Simulation summary

- LiYPtSn in F-43m: AM05 ΔH_f -0.94 eV atom⁻¹
- Nb3Te4 in #176: r2SCAN+SOC ΔH_f -0.55 eV atom⁻¹
- Fr3YF6 in #87: PBEsol ΔH_f -3.26 eV atom⁻¹
- HgZnS2 in #31: SevenNet-l3i5 (machine-learned potential) ΔH_f -0.46 eV atom⁻¹
- CsZn4P2As in P4/mmm: MACE-MPA-0 (machine-learned potential) ΔH_f -0.29 eV atom⁻¹
- TiIrRhCd in F-43m: r²SCAN ΔH_f -0.55 eV atom⁻¹
- Al2Y in I4/mmm: optB88-vdW ΔH_f -0.31 eV atom⁻¹; vs experiment: Al2Y (Fd-3m): formation enthalpy = -160.4 kJ/mol (Calvet calorimetry)
- WPtMo2S8 in #187: vdW-DF-cx ΔH_f -0.77 eV atom⁻¹
- La2Ni4AsPN2 in Amm2: r²SCAN ΔH_f -0.89 eV atom⁻¹
- Sc3AgGa2 in P4/mmm: HSE06 ΔH_f -0.53 eV atom⁻¹
- Ag2AuTlTiO4 in #111: TPSS ΔH_f -0.81 eV atom⁻¹
- Ge5Si3 in Amm2: HSE06 ΔH_f 0.01 eV atom⁻¹
- HfNbSe2Te2 in #164: r2SCAN-L (remark: doubtful: it includes the strain energy of another functional's geometry) ΔH_f -0.85 eV atom⁻¹
- K2RhO2F in #164: RPA@r2SCAN ΔH_f -1.76 eV atom⁻¹
- LiTiPtTl in #216: LDA ΔH_f -0.52 eV atom⁻¹
- ScMo2Al4 in #139: PBEsol ΔH_f -0.36 eV atom⁻¹
- Cd3S2Se in #71: vdW-DF3-opt2 ΔH_f -0.58 eV atom⁻¹
- KMg2GaO4 in #121: optPBE-vdW ΔH_f -2.35 eV atom⁻¹
- InAsO3 in #160: PBEsol ΔH_f -1.39 eV atom⁻¹
- Mg2CdZnSe3S in #38: OFR2 ΔH_f -1.04 eV atom⁻¹
- Sc2Rh3In2 in #166: LDA (remark: doubtful: it includes the strain energy of another functional's geometry) ΔH_f -0.75 eV atom⁻¹
- SrNiCl6 in #166: LDA ΔH_f -1.38 eV atom⁻¹
- BAl4Sb3As2 in R3m: r²SCAN ΔH_f -0.07 eV atom⁻¹
- ZnGeAs2 in R3m: r2SCAN+rVV10 (remark: doubtful: it includes the strain energy of another functional's geometry) ΔH_f -0.14 eV atom⁻¹; vs experiment: ZnGeAs2 (I-42d): formation enthalpy = -73.2 kJ/mol